DFT results

Task: estimate the rev-vdW-DF2 result for W₂TiMoSe₈ [Pmm2].
Answer: formation energy from the elements -0.66 eV per atom

Task: estimate the r²SCAN result for a neutral Ta vacancy (3-fold site) in Ta3AlC2 [P63/mmc] (48-atom cell).
Answer: average outward displacement of the defect's nearest neighbors 0.002 Å and largest displacement of a host atom 0.119 Å

Task: estimate the revPBE result for a (100)-oriented β-NaFeO2-type MgSiN₂ surface (thickness t = 13.3 Å).
Answer: calculated Eg 2.26 eV
As measured, bulk MgSiN2 (Pna21) has a band gap of 5.6 eV (X-ray emission and absorption).

Q: What does LAK give for a neutral H interstitial defect in RuCuAl₄ [R3̄m] (24-atom supercell)?
A: The density of electronic states g(E) within roughly 0.4 eV on either side of the Fermi level is 0.350 states/eV per atom.

Task: estimate the r²SCAN result for a (001)-oriented KNiS₂ surface [C2/c] (thickness t = 10.2 Å).
Answer: calculated Eg 0.00 eV

Q: What does PBE give for a neutral Ti monovacancy in BaPbTi₂O₆ [Imm2] (30-atom host supercell, chemical potentials taken from the elemental phases)?
A: The formation enthalpy is 12.30 eV.

Q: What does PBE give for a (100)-oriented Ga₄AlP₅ surface [I4̄m2] (thickness t = 5.8 Å)?
A: The IP is 5.47 eV.

Q: What does PBE give for a (100)-oriented B11 TiCu surface (thickness t = 6.2 Å)?
A: The vacuum work function is 3.59 eV.

Task: estimate the LDA (VWN) result for a free-standing 2D crystal of 3R-GaSe (2 ML).
Answer: calculated Eg 1.31 eV
Experimentally, GaSe (R3m) has a band gap of 2.3 eV (film, doped, 3 layers, 77 K, Scanning tunnelling spectroscopy).

Task: estimate the optB88-vdW result for a (001)-oriented rock-salt ScN surface (thickness t = 13.6 Å) (remark: doubtful: the gap is so narrow that the bands may be crossed or inverted).
Answer: calculated Eg^dir 0.027 eV
In the lab, bulk ScN (rock-salt, Fm-3m) shows a smallest direct gap of 2.1 eV.

Q: What does PBEsol give for D019 NbCo₃?
A: The density of electronic states g(E) within roughly 0.2 eV on either side of the Fermi level is 1.034 states/eV per atom.

Task: estimate the PBE result for Cd₂Zn₂PbGeO₈ [Pmm2].
Answer: formation energy from the elements -1.19 eV per atom

Q: What does PBEsol give for a (110)-oriented L10 PtNi surface (thickness t = 3.8 Å)?
A: The density of electronic states g(E) within roughly 0.2 eV on either side of the Fermi level is 2.371 states/eV per atom.

Task: estimate the r²SCAN+rVV10 result for 3R-MoS₂ [R3m].
Answer: calculated Eg 0.98 eV

Task: estimate the r²SCAN+D3(BJ) result for Sn₂GeSSe₅ [Cm].
Answer: mean interlayer d-spacing 6.174 Å

Q: What does PBEsol give for Ni₃S₂ [R32]?
A: The density of electronic states g(E) within roughly 0.2 eV on either side of the Fermi level is 0.415 states/eV per atom.

Task: estimate the PBE result for a free-standing 2D crystal of NbSSe [R3m] (2 ML) (remark: doubtful).
Answer: vacuum work function 5.87 eV

Task: estimate the PBEsol result for Li₄TaBiNb₂O₁₂ [R3].
Answer: density 6.144 g/cm^3, mean distance to the closest neighbouring atom 1.950 Å, cell length a 5.176 Å, c 27.80 Å, mean Ta–neighbor distance (6 nearest neighbors) 1.992 Å and mean Bi–neighbor distance (6 nearest neighbors) 2.107 Å

Task: estimate the PBEsol+D3 result for N substituting for O (next to 4 Zn) in CdZnO2 [P3m1] (1 in 16) (remark: doubtful: it includes the strain energy of another functional's geometry).
Answer: energy of substitution 4.23 eV

Q: What does r²SCAN+D3(BJ) give for a neutral In monovacancy in β-InSe [P6₃/mmc] (32-atom simulation cell, In-rich chemical potentials)?
A: The formation enthalpy is 2.97 eV.

Q: What does MACE-MPA-0 (machine-learned potential) give for MoW₃Pt₆Au₆ [I4mm] (remark: doubtful: the cell and its end members may not have kept one structure)?
A: The alloy formation enthalpy from the P4mm parent compounds Mo₂Pt₃Au₃ and W₂Pt₃Au₃ is -0.318 meV atom⁻¹.

Q: What does PBE+D3(BJ) give for a free-standing 2D crystal of InGaSSe [R3m] (4 ML) (remark: doubtful)?
A: The IP is 5.62 eV.

Q: What does PBEsol give for a neutral vanadium monovacancy in VNbC₂ [P6̄m2] (36-atom supercell)?
A: The density of electronic states g(E) within roughly 0.4 eV on either side of the Fermi level is 0.636 states/eV per atom.

Task: estimate the vdW-DF-C09 result for half-Heusler LiGaSi (remark: doubtful: differences from other cells or methods may come from unequal k-meshes, smearings or other settings).
Answer: GH 48.04 GPa, E_VRH 114.1 GPa, c11 110.3 GPa, c12 36.07 GPa and c44 57.06 GPa

Q: What does PBEsol give for a Zn substitutional on Cu in TiCuAl₃ [P3m1] (sublattice concentration 1/6)?
A: The cell length a is 4.181 Å, the c is 5.413 Å, the average nearest-neighbor distance at the 11-coordinate dopant site is 2.696 Å and the change in cell volume per atom is 0.836 %.

Task: estimate the PBE result for PbCdTeSO6 [Pm] (remark: doubtful: it includes the strain energy of another functional's geometry).
Answer: formation energy from the elements -0.96 eV per atom

Task: estimate the PBE+D3(BJ) result for AgAl₃ [C2/m].
Answer: density of electronic states g(E) within roughly 0.2 eV on either side of the Fermi level 0.335 states/eV per atom

Q: What does HSE06 give for a (112̄0)-oriented KSn₂AsBr₂ surface [P6̄m2] (thickness t = 6.3 Å)?
A: The calculated Eg is 0.65 eV.

Q: What does PBE+D3(BJ) give for TaSSe [P3m1] (remark: doubtful)?
A: The density of electronic states g(E) within roughly 0.4 eV on either side of the Fermi level is 0.636 states/eV per atom.

Q: What does PBE+D3(BJ) give for a (112̄0)-oriented Cd₂ZnTe₃ surface [P3m1] (thickness t = 9.0 Å)?
A: The calculated Eg is 1.60 eV.

Task: estimate the PBE result for GeSc2Te4 [I-4m2].
Answer: formation energy from the elements -0.81 eV per atom

Task: estimate the PBEsol result for a (010)-oriented Te₂GeO₆ surface [P2₁/c] (thickness t = 13.8 Å).
Answer: IP 6.78 eV